Crystal  Symmetry  System  Theory  Remark  net spin moment [μ_B/atom]  experiment
MgTaCo4Ga2  P4/mmm  +2.25% uniaxial strain along [110]  GGA-PBEsol  -  0.1  -
FeSCl  No. 12  -  MVS  -  1.2  -
Co4Pd  No. 139  -  GGA-PBEsol  -  1.4  -
YTiCl6  Fm-3m  -  r²SCAN  -  0.1  -
MnPd2Pt9  No. 123  in the MnCo2Pt9 lattice  HSE  doubtful  0.8  -
W2Fe3As  P63/mmc  on the lattice of W2Fe3P  GGA-PBEsol  -  0.3  -
Ni2Mn  No. 164  -  LDA  not the ground state  0.8  -
Na3PuO4  No. 69  (001) biaxial strain, ε = +2.4%  GGA-PBEsol  -  0.4  -
Ti2Co3Ag2  No. 160  -  N12  -  0.4  -
CrPSiO  No. 26  two-up, two-down spin sequence  optPBE-vdW  -  0.0  -
2H-VS2  P63/mmc  -  OFR2  -  0.3  -
IrCoAl2  No. 123  -  MS1  -  0.1  -
CrPS2  No. 12  -  GGA-PBEsol  doubtful: it relaxed to a cell whose proportions differ from the given one's by over 8%  0.0  -
GdY3Ti4O12  No. 6  -  HSE  not the ground state  0.6  -
CsK2MnSe4  No. 121  all spins aligned parallel  AM05  -  0.2  -
Ni2MnSb  No. 123  -  GGA-PBEsol  -  1.0  Ni2MnSb (Fm-3m): saturation moment per atom 0.8175 μB (low-temperature magnetization)
Mn5Fe4Pd  No. 123  -  LDA  -  1.6  -
FeOI  No. 13  -  LDA  -  0.0  -
C16Co2F24Se8  P-1  -  r2SCAN+rVV10  -  0.0  -
FeNiHf2O6  No. 146  -  vdW-DF-C09  -  0.6  -
Ni2AuZn  P4/mmm  at 5 GPa  HSE  doubtful: the cell isn't fully relaxed  0.2  -
C10H14FeN4O12  No. 2  at 4 gigapascals  r2SCAN+rVV10  -  0.1  -
Co2NiGa  P4/mmm  spins parallel  r²SCAN  -  0.8  -
MoAu5  No. 189  under biaxial strain of +2% in the (0001) plane, other dimensions fixed  HSE  doubtful: the cells may be in different spin or electronic states, so their differences needn't come from the stated change  0.5  -